DFT results

ZnTe [P6422, No. 181], at 8 GPa / DFT-PBEsol / volume 22.5 Å^3/atom; vs experiment: ZnTe (F-43m) at ambient pressure: volume 28.08 Å³/atom (diffraction)
Ru6NiCo [Cmmm, No. 65] / PET-OMat-S (machine-learned potential) / volume 13.6 Å^3/atom
C4Cl3CoO4Si [R3, No. 146], +0.75% uniaxial strain along [11-20] / r²SCAN+rVV10 / volume 18.4 Å^3/atom
Ni3Ge [P63/mmc, No. 194] / DFT-PBEsol / volume 11.0 Å^3/atom
Ga4CO4 [Cmc21, No. 36] / DFT-PBEsol / volume 13.6 Å^3/atom
C12H16Cl2AuN4O2 [P-1] / r²SCAN+D4 / volume 10.1 Å^3/atom
Au2USi2 [P4/nmm, No. 129] / DFT-PBEsol (remark: not the ground state) / volume 18.2 Å^3/atom
Ti7Ir [Fm-3m, No. 225] / DFT-r2SCAN / volume 16.5 Å^3/atom
LN-type SnZnO3, +2.4% uniaxial strain along [1-100] / rigid-ion Morse (force field) / volume 11.1 Å^3/atom
CdZn6Se7 [R3m], +0.75% biaxial strain in the (0001) plane / DFT-HSE06 / volume 24.2 Å^3/atom
Co4YNaO8 [F-43m, No. 216] / DFT-r2SCAN / volume 10.5 Å^3/atom
HfBa2OS3 [Immm, No. 71], +0.5% biaxial strain in the (001) plane / DFT-r2SCAN / volume 24.3 Å^3/atom
Ni3RuTiSi3 [Amm2, No. 38] / DFT-PBEsol / volume 11.9 Å^3/atom
CaRb2Br4 [I4/mmm, No. 139] / LAK / volume 39.1 Å^3/atom
MoNb2O8 [Cmm2, No. 35], at 2.5 GPa / MS-PBEl / volume 14.1 Å^3/atom
Br [C2/m, No. 12], at 4 GPa / PET-OMat-S+D3(BJ) (machine-learned potential) / volume 26.4 Å^3/atom; vs experiment: Br (Cmce) at ambient pressure: volume 33.99 Å³/atom (250 K, diffraction)